Task: estimate the r²SCAN result for TaV₃Pd₄ (P1̄).
Answer: mass density 10.66 g/cm^3, mean nearest-neighbour (NN) spacing 2.573 Å, unit-cell parameter a 6.204 Å, b-axis length 6.299 Å and c-axis length 6.825 Å

Q: What does WC give for YHfSb (P4/nmm)?
A: The mean atomic volume is 24.4 Å³ per atom.

Q: What does r²SCAN give for Ni₈Zr₅Ti₃ (I4/mmm) (+0.75% shear strain between [100] and [001])?
A: The computed E_gap is 0.00 eV.

Q: What does GGA-PBEsol give for Ba₂Mg₄GaSn₃ (P4̄m2) (+1% uniaxial strain along [001])?
A: The mean atomic volume is 27.7 Å³ per atom.

Task: estimate the r²SCAN result for Ru₂RhCo₄Ni (P4/mmm) (remark: doubtful).
Answer: mean atomic volume 12.3 Å³ per atom

Task: estimate the PET-MAD-S 1.6 (machine-learned potential) result for CdHg₃MgSe₅ (Imm2).
Answer: lowest optical phonon frequency at Γ (imaginary shown as negative) 19.95 cm⁻¹

Q: What does r²SCAN give for PbGe₂Si₅ (Pmm2) (+1.2% uniaxial strain along [001])?
A: The mean atomic volume is 22.9 Å³ per atom.

Task: estimate the HSE result for CoPtAl₂ (P1).
Answer: average DOS within approximately ±0.4 eV of the Fermi level 0.202 states/eV per atom, near-E_F spin polarization -30.03 % and maximum atom-resolved spin moment 1.505 μB

Q: What does HSE give for NpCuPO (P4/nmm) (+2.4% uniaxial strain along [001], other dimensions held)?
A: The total magnetic moment per atom is 0.75 μB per atom.

Experiment gives C5H13N3O3 (P-1) a volume of 9.02 Å³/atom (120 K, diffraction).
Q: What does PET-OMat-S+D3(BJ) (machine-learned potential) give for C₅H₁₃N₃O₃ (P1̄)?
A: The mean atomic volume is 8.9 Å³ per atom.

Task: estimate the GGA-PBEsol result for Ta₃W₆Mo₂ (C2/m).
Answer: Debye temperature Θ_D from the average sound velocity 358.8 K

Task: estimate the PET-OMAD-S (machine-learned potential) result for Cd₂Zn₂SeTe₃ (Fmm2).
Answer: VRH shear modulus G 18.09 GPa, VRH-averaged elastic modulus E 48.03 GPa, Poisson's ratio (Voigt–Reuss–Hill average) 0.328, isotropic aggregate V_P 3.501 km s⁻¹, polycrystalline shear wave velocity 1.772 km s⁻¹ and Debye temperature Θ_D from the average sound velocity 191.5 K

Task: estimate the GGA-PBEsol result for Sc₂Co₄MgZn (Amm2).
Answer: unit-cell parameter a 4.248 Å, b-axis length 5.913 Å, c-axis length 8.412 Å, mass density 6.528 g/cm^3 and mean nearest-neighbour (NN) spacing 2.522 Å

Q: What does HSE give for Cu₂HgSiS₄ (I4̄2m)?
A: The mean atomic volume is 19.5 Å³ per atom.

Task: estimate the HSE result for Sr₂UCdO₆ (Fm3̄m).
Answer: computed E_gap 3.61 eV

Q: What does GGA-PBEsol give for ZnSnCl₆ (R3̄)?
A: The mean atomic volume is 22.7 Å³ per atom.